Ti₂Si in #166 by DFT-PBE (remark: without LO-TO splitting) -> highest zone-center phonon 407 cm-1
NbWFe2Ga4Ge4 in I-42m by DFT-r2SCAN (remark: not the ground state) -> density of states within about 0.4 eV of the Fermi level 0.444 states/eV per atom, spin polarisation near the Fermi level -7.47 %, largest spin moment on one atom 2.371 μB
Co₃NiGeSi₃ in #146, shear strain of +0.75% between the [112̄0] and [11̄00] directions by DFT-PBEsol -> density of states within about 0.2 eV of the Fermi level 0.392 states/eV per atom, energy relative to the unstrained cell 0.214 meV/atom, shear stress 0.818 GPa
CdMg₃S₃Te in #156 by DFT-PBEsol -> hole mass (harmonic mean over directions) 0.450 m_e, shear modulus (Hill average) 15.29 GPa, Young's modulus (Hill average) 41.70 GPa, elastic constant C11 75.04 GPa, elastic constant C12 42.72 GPa
InGe₂SbTe₅ in #156 by r2SCAN+rVV10 -> volume 29.5 Å³/atom
ordered Sn₀.₅Si₀.₅O₂ in #82, +1% equibiaxial strain in (110) by PBE+D3(BJ) -> electron effective mass 0.61 m_e
MgV₂O₄ in #141, -0.5% equibiaxial strain in (001) by DFT-PBEsol -> density of states within about 0.4 eV of the Fermi level 0.612 states/eV per atom, energy relative to the unstrained cell 0.274 meV/atom, mean in-plane stress, positive in tension -1.089 GPa
MgCuH₃F in #38 by PET-MAD-S 1.6 (machine-learned potential) -> formation energy -0.67 eV/atom
LaYAl2O6 in I-42m by DFT-r2SCAN -> lattice constant a 5.272 Å, lattice constant c 7.549 Å, density 5.980 g/cm³, mean distance to the nearest neighbour 1.998 Å
InAlO₃ in #12, at p = 4 GPa by DFT-PBE -> calculated smallest direct gap 2.613 eV
CaOsO3 in I4/mcm by DFT-PBE -> volume 12.0 Å³/atom
GeSb₂Se₄, nanosheet by DFT-r2SCAN (remark: doubtful) -> electron affinity 4.68 eV
GaAlO₃ in #148 by DFT-PBE -> volume 9.4 Å³/atom
AgCu₂Al in #216 by PET-OMat-S (machine-learned potential) -> formation energy -0.06 eV/atom
Cu₂S in #224 by PBEsol+D3(BJ) -> volume 18.7 Å³/atom [lab value: Cu2S (P43212): volume 15.02 Å³/atom (diffraction)]
A15 Ta₃Sb by PET-OMAD-S (machine-learned potential) -> formation energy -0.15 eV/atom
Au₂CuInSn₄ in #31 by DFT-PBEsol -> calculated band gap 0.00 eV
TiTaCo₆ in #123 by EAM (force field) -> volume 12.5 Å³/atom
ordered NiGe₀.₅Si₀.₅ in #25 by DFT-PBEsol (remark: doubtful: it includes the strain energy of another functional's geometry) -> formation energy -0.31 eV/atom
monoclinic HfO₂ in #14, under uniaxial strain of +1.5% in the [100] direction by TPSS -> calculated band gap 4.00 eV [lab value: unstrained HfO2 (monoclinic, P21/c): band gap 6.0 eV (approximate)]
CdS in P63mc, on the lattice of CdSe by MACE-MPA-0 (machine-learned potential) (remark: without LO-TO splitting) -> highest zone-center phonon 227 cm-1 [lab value: CdS (F-43m): highest zone-centre phonon 246 cm⁻¹ (film, 4.1 nm, 100 K, in situ resonant Raman)]
ordered W₀.₅Mo₀.₅N in #25, uniaxial ε_[010] = +1.5%, ε⊥ = 0 by DFT-PBEsol (remark: without LO-TO splitting) -> highest zone-center phonon 576 cm-1
Sn₃Ge₅S₃Se₅, nanosheet by optB88-vdW -> hole mass (harmonic mean over directions) 0.391 m_e
IrCo₂ in #71 by PET-OMat-S (machine-learned potential) -> formation energy 0.04 eV/atom